Computed values

compound, space group, system, experiment, theory, result
RbNa4I5, C2/m, "neutral I vacancy (next to 4 Na and 2 Rb), 30-atom cell", -, hybrid DFT (HSE06), calculated widest gap near the Fermi level 3.409 eV; calculated gap between filled and empty levels 0.415 eV; net spin moment of the cell 1 μB; largest spin moment on one atom 0.038 μB
HfGe3O8, P2/m, "Si substituting for Ge (site 2 of 2), 1 in 12", -, DFT (r2SCAN), calculated widest gap near the Fermi level 2.364 eV; calculated gap between filled and empty levels 2.364 eV
alpha-AgGaO2, -, -, "optical gap = 2.4 eV (powder, optical onset)", HLE16, calculated widest gap near the Fermi level 1.741 eV; calculated gap between filled and empty levels 1.741 eV
InGa4AlSb6, Pm, "neutral In-on-Ga antisite (site 1 of 4), 24-atom cell", -, DFT (r2SCAN), calculated widest gap near the Fermi level 0.368 eV; calculated gap between filled and empty levels 0.368 eV